HSE06 hybrid DFT predicts that N_O in amorphous In-Ga-Zn-O (In:Ga:Zn = 5:1:6) (at an O site originally bonded to In at 2.14 Å, In at 2.20 Å, In at 2.21 Å) (remark: a learned potential made the glass; not checked against measurements, and a related check on crystals missed; one site in one model) has a transition level (+/-) above Ev of 1.97 eV.

DFT-LDA gives tetragonal (P42/nmc) ZrO2 with Y on 12.5% of the cation sites and Mo on 6.25% of the cation sites (stress-free, one quasi-random Zr26Y4Mo2O64 cell) (remark: the same calculation in r2SCAN+rVV10 missed its lab check) an average low-frequency dielectric constant at constant strain of 32.5, a lowest principal low-frequency permittivity at constant strain, electronic plus ionic of 27.1, an intermediate principal component of the static permittivity tensor (clamped) of 31.6 and a largest principal static dielectric constant at fixed strain of 38.8.

ωB97M-V//r²SCAN+rVV10 predicts that the reaction [CHO2]* + Ru(EtCp)2 → EtCp* + [CHO2]Ru(EtCp) (Ru(EtCp)2 = bis(ethylcyclopentadienyl)ruthenium) at a full inhibitor layer of HCOOH (bound by HCOOH + NH2* → CHO2* + NH3; 4.3 per nm²), less one molecule per cell, on a-Si3N4 surface bearing 4.3 NH2 groups and 4.3 NH groups per nm² (1.16 nm² cell) (remark: not checked against measurements; its edge-sharing tetrahedra may be unusually reactive; one patch of a glass that a learned potential made; the slab has a lower form) has a reaction energy from the separated reactants to the adsorbed products of 2.27 eV and an overall reaction energy, separated reactants to separated products of 2.83 eV.

r²SCAN+rVV10 gives the reaction Si(OH)(OtBu)3 → C12H27O4Si* + H* (by O-H scission; Si(OH)(OtBu)3 = tris(tert-butoxy)(hydroxy)silane) on Mo(110) (clean surface) (1.12 nm² cell) (remark: this method missed its lab check on barriers; crowded by its periodic images) an energy of the transition state with respect to the separated reactants of -1.59 eV.

DD-r²SCAN gives Ag replacing Si (AgSi) in 4H-SiC (on the hexagonal site of Si, net spin 3 μB at charge 0 and 2 μB at charge -1) (remark: the spin is unsure; such values missed their lab check) a reorganization energy in charge state 0, from the optimized geometry of charge state -1 of 0.27 eV, a Huang–Rhys factor in charge state 0, starting from the geometry of charge state -1 of 4.3, a ħω_eff, charge state q = 0, along the 0/-1 configuration coordinate of 51 meV, a reorganization energy in charge state -1, from the optimized geometry of charge state 0 of 0.27 eV, a Huang–Rhys factor in charge state -1, starting from the geometry of charge state 0 of 4.2 and a ħω_eff, charge state q = -1, along the 0/-1 configuration coordinate of 53 meV.

HSE06 ΔSCF on r²SCAN+rVV10 geometries gives a surface Zn atom (bonded to 4 O; 1.3 Å below the adsorbate-free surface's top heavy atom) beside the adsorbed product of the step OH* + CF3COOH → O2CCF3* + H2O on hydroxylated (0001) slab of wurtzite ZnO (bridging OH: 5.6 nm⁻²) (coverage 0.92 per nm²) (remark: its lab check passed, but had no case like this; the slab has an unscreened polarization field; the slab's own field lowers the top's lines by roughly 0.2 eV against the substrate's; its calibration, in a metal, may not carry over; the product may have lower forms) a Zn 2p3/2 core ionization energy (relative to the vacuum level of the surface with no adsorbate, calibrated using one experimental peak) of 1024.80 eV.

collision-limit rate theory on PBE0-D3(BJ)//ωB97X-D3(BJ) predicts that the gas-phase ligand-exchange reaction TiBr4 + AlCl3 → TiBr3Cl + AlBrCl2 (remark: not checked against measurements; no saddle was found, and the real rate may be far lower) has a log10 k∞ at 100 °C (upper limit, k∞ in cm³ molecule⁻¹ s⁻¹) of -9.7, a log10 k∞ at 200 °C (upper limit, k∞ in cm³ molecule⁻¹ s⁻¹) of -9.6, a log10 k∞ at 300 °C (upper limit, k∞ in cm³ molecule⁻¹ s⁻¹) of -9.6 and a log10 k∞ at 400 °C (upper limit, k∞ in cm³ molecule⁻¹ s⁻¹) of -9.6.

DFT (PBEsol) gives CaAg (Cmcm) a lattice parameter a of 4.0083 angstrom, a lattice parameter b of 11.1728 angstrom and a cell length c of 4.610 angstrom. Measurements on it find a = 4.052, b = 11.447, c = 4.644 Å (single crystal, single-crystal X-ray diffraction, on the paper's own axes).

r²SCAN-D4//PBE0-D3(BJ) gives the gas-phase reaction Ir(MeCp)(cod) + NH3 → Ir(NH2)(cod) + MeCpH (cod: 1,5-cyclooctadiene) (remark: not checked against measurements; a species has a lower, rearranged form) a ΔH_rxn at 298 K of 209.2 kJ mol⁻¹.

harmonic transition-state theory on RPBE//rev-vdW-DF2 predicts that the reaction Al(CH3)F* → Al(CH3)* + F* on Rh(211) has a log10 of the forward rate coefficient in s⁻¹ at 200 °C of 6.9, a log10 of the forward rate coefficient in s⁻¹ at 300 °C of 8.0, a log10 of the forward rate coefficient in s⁻¹ at 400 °C of 8.8 and a log10 of the reverse rate coefficient in s⁻¹ per surface site at 300 °C, for unit coverages of the reacting species of 9.7.

r2SCAN meta-GGA predicts that interstitial molecular O2 in amorphous InGaZnO4 (charge -2, as a peroxide ion, with O bonded to Ga at 1.96 Å, Zn at 2.19 Å, Zn at 2.25 Å, In at 2.65 Å, and O bonded to Ga at 2.13 Å, In at 2.18 Å) (remark: a learned potential made the glass) has an interatomic distance in the O–O bond of 1.546 angstrom, a highest defect-mode frequency in the harmonic, fixed-host approximation of 812 cm-1 and an average Bader charge of those O atoms of -0.73 e.

PBEsol on r²SCAN geometries predicts that the I2 stacking fault on (0001) in GaN (P63mc, #186) (with 2×10²⁰ free electrons per cm³) (remark: not checked against measurements) has a fault energy per unit area of 39.5 mJ/m².